Compound, Space group, Case, observed, Method, Remark, Volume [Å³ per atom]
MoPd4, "I4/m, no. 87", -, -, HSE06 hybrid DFT, -, 14.7
silicon carbide, "P42/mnm, no. 136", (001) in-plane biaxial strain of -0.8%, unstrained SiC (R3m): volume 10.35 Å³/atom (diffraction), DFT (PBEsol), -, 10.6
MnNiCu2, "I-4m2, no. 119", -, -, MACE-MPA-0 (machine-learned potential), -, 12.2
TaP4, "C2/c, no. 15", -, -, HSE06 hybrid DFT, -, 17.0
ordered Mg0.25Cd0.75Se0.75S0.25, "R3m, no. 160", -, -, MACE-MPA-0 (machine-learned potential), -, 28.4
BaSr2Zn, "P4/mmm, no. 123", -, -, MACE-MPA-0 (machine-learned potential), -, 43.2
2H-tungsten ditelluride, "P63/mmc, no. 194", +1.6% uniaxial strain parallel to [0001], -, r²SCAN+rVV10, -, 26.1
AgAuSn8, "C222, no. 21", (100) in-plane biaxial strain of +2%, -, optB88-vdW, -, 27.1
MnFe2Ni, R-3m, -, -, DFT (PBEsol), doubtful, 10.3
Sn2HfS3Se3, P3m1, -, -, DFT-LDA, -, 23.0
Pt2Mg3In, "Pn-3m, no. 224", -, -, DFT (PBEsol), -, 20.4
PbZn3Se2STe, Cm, -, -, HSE06 hybrid DFT, -, 26.2